DFT results

[rev-vdW-DF2] monoclinic ordered MoS0.25Se1.75 in Pm, #6, ε_biax = +0.75% in the (001) plane: average volume per atom = 20.4 Å^3/atom
[DFT-PBEsol] Rb2Ge2Cl3Br3 in P-4m2: average volume per atom = 30.0 Å^3/atom
[PBE+D3(BJ)] orthorhombic bismuth selenoiodide in Pnma, #62, +0.8% strain applied along the [010] axis: average volume per atom = 32.0 Å^3/atom [lab value: unstrained BiSeI (Pnma): volume = 32.34 Å³/atom (293 K, diffraction)]
[MACE-MPA-0 (machine-learned potential)] InGa5Al2N8 in P-42m: average volume per atom = 11.9 Å^3/atom
[PET-OMAD-S (machine-learned potential)] cubic Nb2Pb2O7 in Fd-3m, #227, ε_biax = -0.8% in the (001) plane: average volume per atom = 13.8 Å^3/atom
[PET-OMat-S (machine-learned potential)] hexagonal MoMg2B6 in P6/mmm, #191: average volume per atom = 9.3 Å^3/atom
[PET-OMat-S+D3(BJ) (machine-learned potential)] W2S3Te in Pmc21, -2.4% uniaxial strain along [100]: average volume per atom = 19.2 Å^3/atom
[SevenNet-0 (machine-learned potential)] NiO in R-3m: average volume per atom = 9.4 Å^3/atom [lab value: NiO (Fm-3m): volume = 9.12 Å³/atom (diffraction)]